DFT results

The (100) surface of rutile HfO2 (P42/mnm) (12.0 Å film) was studied in TPSS, where its VBM depth below vacuum equals 7.7 eV. The (001) surface plane of FeB-type TiSi (7.4 Å film) was studied in PBE, where its density of states within about 0.2 eV of the Fermi energy equals 1.007 states/eV per atom. Within PBE, neutral v_{Ge} (site 5 of 6) in SnSi5Ge6 (P3m1) (36-atom cell, from the pure elements) (remark: doubtful: it includes the strain energy of another functional's geometry) is found to have a formation energy of 2.5 eV. The (001) surface of YNbO4 (P2/c) (5.3 Å film) was studied in PBEsol, where its calculated lowest direct bandgap equals 4.174 eV. Experiment gives bulk YNbO4 (monoclinic fergusonite, C2/c) a band gap of 4.56 eV (powder, 300 K, diffuse reflectance). A two-dimensional structure of W4S3O5 was studied in PBEsol (remark: doubtful), where its VBM depth below vacuum equals 5.3 eV. Within LDA, a sheet of CdCl2-type CoCl2 (R-3m) (3 layers) is found to have a largest single-site spin moment (m_max) of 2.465 μB. Within r2SCAN, the (110) surface of Si (Ia-3) (7.0 Å film, hydrogen-capped) is found to have a surface energy referenced to the bulk and molecular H2 of 0.035 J m-2. Within r2SCAN, a (001) slab of CoRu (about 12 Å thick, with Mn for the outermost Ru) (remark: doubtful) is found to have a vacuum work function of 4.5 eV.